Compound, Space group, Case, Functional, Remark, Result, measured
BaCdF4, "P4/mmm, no. 123", -, PBE, -, "relative permittivity ε_r (electronic contribution, averaged over directions) 2.594; mean long-wavelength refractive index 1.611; optical anisotropy Δn (n_e − n_o) 0.003", -
TiSiC2, "R3m, no. 160", on the lattice of ZrSiC2, PBEsol, doubtful, "relative permittivity ε_r (electronic contribution, averaged over directions) 13.55; mean long-wavelength refractive index 3.682", -
chalcopyrite copper aluminum selenide, -, +1.5% biaxial strain in the (001) plane, PBEsol, doubtful, "relative permittivity ε_r (electronic contribution, averaged over directions) 8.350; mean long-wavelength refractive index 2.890", "unstrained CuAlSe2 (I-42d): electronic permittivity 6.3 (298 K, from refractive index squared); unstrained CuAlSe2 (chalcopyrite, I-42d): refractive index 2.6"
MgCdZnTe3, "P3m1, no. 156", -, PBEsol, doubtful, "relative permittivity ε_r (electronic contribution, averaged over directions) 7.956; mean long-wavelength refractive index 2.821", -
rock-salt lithium bromide, -, -, PBEsol, -, "relative permittivity ε_r (electronic contribution, averaged over directions) 3.569; mean long-wavelength refractive index 1.889; optical anisotropy Δn (n_e − n_o) 0.000", "electronic permittivity 3.17, refractive index 1.783 (cubic, single crystal, at 589 nm, 298 K)"
titanium orthosilicate, "F-43m, no. 216", -, PBE, -, "relative permittivity ε_r (electronic contribution, averaged over directions) 2.600; mean long-wavelength refractive index 1.612; optical anisotropy Δn (n_e − n_o) 0.000", -
spinel Y2CdS4, -, +0.5% biaxial strain in the (001) plane, r²SCAN+D3(BJ), -, "relative permittivity ε_r (electronic contribution, averaged over directions) 5.513; mean long-wavelength refractive index 2.348", -
Mg5Se2Te3, C2/m, +3.38% shear strain between [100] and [010], PBE, doubtful, "relative permittivity ε_r (electronic contribution, averaged over directions) 8.024; mean long-wavelength refractive index 2.833", -
ordered Ga0.5Al0.5P, "P-4m2, no. 115", -, LDA, -, "relative permittivity ε_r (electronic contribution, averaged over directions) 9.800; mean long-wavelength refractive index 3.131", -
AgTlI2, "I4/mcm, no. 140", "+1% biaxial strain in the (001) plane, other dimensions held", PBEsol, doubtful, "relative permittivity ε_r (electronic contribution, averaged over directions) 7.090; mean long-wavelength refractive index 2.663", -
Na4HgAs2, "R-3m, no. 166", on the lattice of Na4HgP2, PBEsol, doubtful, "relative permittivity ε_r (electronic contribution, averaged over directions) 6.958; mean long-wavelength refractive index 2.638", -
aluminium orthophosphate, "I-4, no. 82", +2% biaxial strain in the (001) plane, r²SCAN+D4, -, "relative permittivity ε_r (electronic contribution, averaged over directions) 2.061; mean long-wavelength refractive index 1.436; optical anisotropy Δn (n_e − n_o) -0.002", "unstrained AlPO4 (P3221): electronic permittivity 2.35 (along c, optical value quoted from Weber's handbook); unstrained AlPO4 (berlinite, P3121): refractive index 1.524 (at 589 nm)"